Computed values

Formula  Symmetry  System  expt.  Theory  Computed band gap Eg [eV]
Sc2AuAl3  Pmm2  -  -  r2SCAN meta-GGA  0.00
Hf4S3Se3Te2  P3m1  -  -  HSE06 hybrid DFT  0.00
Hf4GeC2S  P-6m2  -  -  r2SCAN meta-GGA  0.00
In2Ga2PSb3  Cm  at 1.5 GPa  -  HSE06 hybrid DFT  0.79
GaAl2N3  Imm2  at 9 GPa  GaAl2N3 (alloy, P63mc): band gap = 4.87 eV (film, optical transmittance and reflectance)  revM06  6.37
alpha-CO  P213  at 1 GPa  -  RS-DDH  11.31
CsLaHgBr6  P312  at 1 GPa  -  DD-r²SCANH  4.51
ordered Rb0.6Na0.4I  Immm  -  -  GGA-PBEsol  3.31
PNO  P32  -  -  AM05  5.45
InTaO4  P21/c  -  -  DFT-LDA  3.44
KLi4NBr2  R-3m  -  -  M06-SX  2.12
Mg5Si  P-62m  -  -  WC  0.00